Calculated properties

According to r²SCAN, a neutral Ni-on-Pt antisite (site 1 of 3) in Pt3PdNi7 (P1) (33-atom cell, from the pure elements) has a formation energy of 0.37 eV. According to LDA, hexagonal BFe6In2 (No. 189) has a net magnetic moment of 1.43 μB per atom. According to HSE06+D3(BJ), neutral Ti on the Pt site (site 1 of 2) in trigonal Pt3Te8Ti (No. 164) (36 atoms per supercell, pure elements as reference) (remark: doubtful: it includes the strain energy of another functional's geometry) has a formation energy of -0.24 eV. At the r²SCAN+SOC level, orthorhombic Ba3Cu2IrRh3Sn6 (No. 22) (remark: doubtful: it includes the strain energy of another functional's geometry) shows an energy of mixing from BaRhIrSn2 and BaRhCuSn2 in the I-4m2 structure of -2.765 meV/atom. According to LDA, hexagonal Ca2Ga6Y (No. 191) has a volume of 19.9 Å³ per atom. According to HSE06, Cd substituting for Ga in Na5GaGe2 (P21/m) (1 in 4) (remark: doubtful: it includes the strain energy of another functional's geometry) has a substitution energy of 0.90 eV. At the SOGGA level, orthorhombic Ni4Si3Ti (No. 35) shows a density of states within about 0.4 eV of the Fermi level of 0.501 states/eV per atom. Experimentally, undoped CuGaO2 (R-3m) has a band gap of 2.55 eV (powder, optical absorption). At the HSE06 level, a substitutional Rh impurity at the Cu site in delafossite copper(I) gallium oxide (Rh doping level: 7.69%) (remark: doubtful) shows a calculated widest gap near the Fermi level of 1.365 eV. According to HSE12, neutral Se on the In site in a sheet of InSSbSe2 (35 atoms/cell) (remark: doubtful) has an ionization potential of 5.48 eV. At the r²SCAN level, a neutral Pt vacancy in rhombohedral Pd5Pt3 (No. 166) (32 atoms/cell) shows a density of states within about 0.4 eV of the Fermi level of 1.554 states/eV per atom. At the PBEsol level, the (100) surface of In2STe2 (Imm2) (8.7 Å film) shows a calculated smallest direct gap of 1.227 eV. At the r²SCAN level, the (001) surface of lacunar spinel V4GeSe8 (F-43m) (10.0 Å film) shows a calculated band gap of 0.00 eV. At the PBEsol level, the tetragonal ordered Sr0.5Ca0.5NbO3(100) surface (No. 121) (film thickness 11.2 Å) shows a surface energy of 1.31 J/m². At the HSEsol level, hexagonal Ni3V (No. 194) shows an elastic constant C33 of 450.6 GPa, an elastic constant C44 of 78.29 GPa, a Poisson's ratio (Hill average) of 0.311, a longitudinal speed of sound in a polycrystal of 6.749 km/s, a transverse speed of sound in a polycrystal of 3.534 km/s and an elastic Debye temperature of 537.8 K. At the r²SCAN level, tetragonal GaIn2P2Sb (No. 119) shows a lattice constant a of 4.209 Å and a lattice constant c of 18.02 Å. At the rVV10 level, neutral Mo on the Zr site in trigonal MoSeTe3Zr (No. 156) (24 atoms/cell) shows a density of states within about 0.4 eV of the Fermi level of 0.467 states/eV per atom. At the r²SCAN level, Fe2PtPdNi2 (P4/mmm) shows a lattice constant a of 2.660 Å, a lattice constant c of 10.78 Å, a density of 11.55 g/cm³, a mean distance to the nearest neighbour of 2.544 Å and a shortest distance between two atoms of 2.491 Å. According to HSE06, a substitutional Au impurity at the Mg site in hexagonal MgSn2 (No. 189) (site fraction 1/12) (remark: doubtful: it includes the strain energy of another functional's geometry) has a substitution energy of -0.03 eV. At the r²SCAN+rVV10 level, monoclinic CrPS3Te (No. 12) shows a net magnetic moment of 0.50 μB per atom. At the r²SCAN+SOC level, the orthorhombic PtSSn(100) surface (No. 29) (film thickness 12.2 Å) (remark: doubtful: it includes the strain energy of another functional's geometry) shows a surface energy of 1.16 J/m². At the r²SCAN level, the hexagonal Ga2RuY6(10-10) surface (No. 189) (film thickness 13.4 Å) shows a work function of 2.99 eV. At the B1WC level, neutral Zn on the Hg site in tetragonal ordered Hg0.4Zn0.6S0.8Se0.2 (No. 119) (30 atoms/cell) shows a calculated widest gap near the Fermi level of 1.592 eV and a calculated gap between filled and empty levels of 1.592 eV. At the HISS level, the orthorhombic Pd5Rh(010) surface (No. 65) (film thickness 11.6 Å) shows a density of states within about 0.2 eV of the Fermi level of 0.779 states/eV per atom. At the r²SCAN level, rhombohedral As3La8PtTe4 (No. 166) shows a lattice constant a of 8.895 Å and a lattice constant c of 22.31 Å.